Benchmark for CuSO4 (Pnma)

Static dielectric constant: calculated: r²SCAN+D3, with HSE06's ε∞ 7.09; DFT-PBEsol 12.8; HSEsol 7.26; r²SCAN and HSE06 7.23; revPBE+D3 11.6; DFT (LDA) 15.9; PBE0 7.62; DFT-PBE 11.9; r²SCAN+D4, with HSE06's ε∞ 7.07; r²SCAN+U, with HSE06's ε∞ 7.44; BLYP 12.1; r²SCAN, with HSE06's ε∞ 7.23; HSE06+D3 7.19; r²SCAN+rVV10, with HSE06's ε∞ 7.04 | measured: 10.3 (293 K, anhydrous)
Density: calculated: r²SCAN+U+rVV10 3.98 g/cm³; DFT (r2SCAN) 3.89 g/cm³; DFT-PBEsol 3.925 g/cm³; r²SCAN+U 3.9 g/cm³; r²SCANh 3.92 g/cm³; r²SCAN+rVV10 3.97 g/cm³ | measured: 3.902 g/cm³ (chalcocyanite, synthetic, from X-ray cell); 3.89 g/cm³ (chalcocyanite, calculated from the cell, X-ray cell)
Cohesive energy: calculated: DFT (r2SCAN) 4.25 eV/atom; r²SCAN+rVV10 4.37 eV/atom | measured: 2385.2 kJ/mol, or 4.1201 eV per atom (standard enthalpy of atomisation at 298 K)
Formation energy: calculated: vdW-DF3-opt2 -1.142 eV/atom; DFT (r2SCAN) -1.219 eV/atom; r²SCANh -1.277 eV/atom; DFT (LDA) -1.353 eV/atom; hybrid DFT (HSE06) -1.209 eV/atom; PBE0 -1.214 eV/atom; DFT-PBEsol -1.123 eV/atom; PET-OMat (a learned potential that was trained on PBE), at its own relaxed structure and not DFT's -1.046 eV/atom; DFT-PBE -1.026 eV/atom; optB88-vdW -1.14 eV/atom; MACE-MPA-0 (a learned potential that was trained on PBE), at its own relaxed structure and not DFT's -0.983 eV/atom; B3LYP -1.162 eV/atom; r²SCAN+D4 -1.251 eV/atom; BLYP -0.976 eV/atom | measured: -771.4 kJ/mol, or -1.333 eV/atom (formation enthalpy, orthorhombic); -769.86 kJ/mol, or -1.3298 eV/atom (formation enthalpy, 298 K)
Highest zone-center phonon (calculated without LO-TO splitting): calculated: DFT (r2SCAN) 1194 cm⁻¹ | measured: 1195 cm⁻¹ (powder, Raman)
Volume: calculated: DFT-PBEsol 11.4 Å³/atom; vdW-DF2 12.36 Å³/atom; PET-OMat (a learned potential that was trained on PBE), at its own relaxed structure and not DFT's 11.92 Å³/atom; PBE+D3 11.64 Å³/atom; r²SCANh 11.27 Å³/atom; MS2 11.41 Å³/atom; revPBE+D3 11.66 Å³/atom; hybrid DFT (HSE06) 11.62 Å³/atom; HSE06+D3 11.23 Å³/atom; PET-OMATPES (a learned potential that was trained on r²SCAN), at its own relaxed structure and not DFT's 11.22 Å³/atom; r²SCAN0 11.18 Å³/atom; DFT (r2SCAN) 11.36 Å³/atom; PBE0 11.59 Å³/atom; BLYP 12.81 Å³/atom | measured: 11.27 Å³/atom (100 K, diffraction); 11.36 Å³/atom (diffraction)